Computed values

C2PbSi2Sn [P3m1, no. 156], -1.2% uniaxial deformation along [0001]
functional: rev-vdW-DF2
volume: 16.5 Å³/atom

ferroelectric lithium tantalate [R3c, no. 161], +2.25% isotropic strain within the (0001) plane
functional: r2SCAN0
calculated direct band gap: 6.289 eV
observed: unstrained LiTaO3 (R3c): smallest direct gap = 4.9 eV (298 K)

HfTi7Si8 [Pmmm], +1.6% uniaxial strain along [010]
functional: DFT (PBEsol)
lattice parameter a: 3.621 Å
unit-cell parameter b: 7.736 Å
lattice parameter c: 8.302 Å
crystallographic density D_x: 5.272 g cm⁻³
nearest-neighbor distance averaged over all atoms: 2.639 Å
smallest first-neighbour distance of silicon: 2.602 Å

BCr2LaO6 [R32, no. 155]
functional: DFT (PBE)
remark: not the ground state
E_f: -2.09 eV atom⁻¹

V2SnGe [Pmmm], at 8 GPa
functional: DFT (PBEsol)
volume: 14.9 Å³/atom

Cs2Te3 [Cmc2_1, no. 36]
functional: DFT (PBE)
volume: 47.4 Å³/atom

ClIO8Pd [R3, no. 146], cell parameters taken from NiO8ICl
functional: rVV10
calculated E_gap: 0.00 eV

lonsdaleite-type tin
functional: r2SCAN meta-GGA
volume: 35.3 Å³/atom
observed: Sn (I41/amd): volume = 27.05 Å³/atom (diffraction)